Cd3ZnSe4 in Amm2, +3.6% shear strain between [010] and [100]; r2SCANh; computed lowest direct bandgap: 1.624 eV; strain energy: 1.156 meV/atom; shearing stress: 0.380 GPa
W3MoS3Se5 in P3m1, +2% biaxial strain in the (0001) plane; MS2; computed lowest direct bandgap: 0.673 eV
Sn2PtSSe5 in #156, at p = 4 GPa; r2SCAN+rVV10 (remark: doubtful: the gap is so narrow that the bands may be crossed or inverted); computed lowest direct bandgap: 1.196 eV
ordered AlP0.25As0.5Sb0.25 in #111, -1.2% uniaxial strain parallel to [110]; DFT-PBEsol; computed lowest direct bandgap: 0.508 eV
Ca6ZrSe8 in #225, -2.25% biaxial strain parallel to (001), zero out-of-plane strain; DFT-HSE06; computed lowest direct bandgap: 2.455 eV; strain energy: 10.78 meV/atom; average in-plane stress (tensile positive): -2.983 GPa
MgZn2O3 in I-4m2, at 2 GPa; SCAN; computed lowest direct bandgap: 1.923 eV [expt.: MgZn2O3 (alloy, P63mc): band gap 3.99 eV (film, optical transmission)]
Ag3TiF7 in #160, +1% uniaxial strain parallel to [11-20]; DFT-r2SCAN; computed lowest direct bandgap: 2.043 eV
MgCdZn3S5 in R3m, +1% uniaxial strain along [1-100]; DFT-HSE06; computed lowest direct bandgap: 2.863 eV
ordered Mg0.5Cd0.25Zn0.25Te in #115, (110)-plane biaxial strain: +1%; N12-SX; computed lowest direct bandgap: 2.372 eV
ordered AlAs0.8Sb0.2 in #119, +1% strain along [001], no Poisson relaxation; PBEsol+D3(BJ); computed lowest direct bandgap: 1.186 eV
Cd2SnS2Te in P3m1; r2SCAN+D3(BJ); computed lowest direct bandgap: 0.605 eV
Cs2AgF3 in #71; DFT-HSE06; computed lowest direct bandgap: 4.135 eV
BeCd2Zn2Te5 in #160, in the BeHg2Zn2Te5 lattice; DFT-HSE06; computed lowest direct bandgap: 1.833 eV
ordered CdS0.25Se0.75 in #160, (0001)-plane biaxial strain: +1%; DFT-r2SCAN; computed lowest direct bandgap: 1.070 eV
Cs3SO4F in #215; mBJ; computed lowest direct bandgap: 7.511 eV
ordered HgSn0.5Si0.5P2 in #82; HISS; computed lowest direct bandgap: 1.545 eV
ilmenite-type ZnSiO3 in #148, -2.25% uniaxial strain parallel to [1-100]; MS1; computed lowest direct bandgap: 4.465 eV
YHf2NbO8 in I-4, on the lattice of ScHf2NbO8; DFT-HSE06; computed lowest direct bandgap: 5.209 eV
BaMg2Sb2O8 in R-3, on the lattice of BaMg2As2O8; GW (G0W0 from HSE06); computed lowest direct bandgap: 5.203 eV
MgPb5SSe5 in #10; GLLB-SC; computed lowest direct bandgap: 1.001 eV
ScAg2GaS4 in #82; DFT-PBEsol; computed lowest direct bandgap: 1.895 eV
NaAg4Br5 in I4/mmm, -0.8% biaxial strain in the (001) plane; DD-RSH-CAM; computed lowest direct bandgap: 4.630 eV
Rb2TeO4 in I4/mmm; r2SCAN0; computed lowest direct bandgap: 4.718 eV
rhombohedral Al4C3 in R-3m, +3% uniaxial strain along [11-20], other dimensions held; RS-DDH; computed lowest direct bandgap: 2.813 eV